Computed values

compound & space group & case & experiment & theory & calculated Eg (direct) [eV] \\
\hline
wurtzite InAs & P63mc & - & InAs (wurtzite, P63mc): band gap 0.48 eV (nanostructure, 10 K, polarized photocurrent spectroscopy) & PBE0 & 1.216 \\
ordered HgS0.5Te0.5 & P-4m2 & - & - & PBEsol0 & 0.571 \\
zinc-blende aluminium phosphide & F-43m & (110) in-plane biaxial strain of +2.4% & unstrained AlP (F-43m): smallest direct gap 3.6 eV (298 K, at zone centre) & GW (G0W0@PBE) & 3.383 \\
SnGeO3 & Amm2 & - & - & B3LYP & 4.764 \\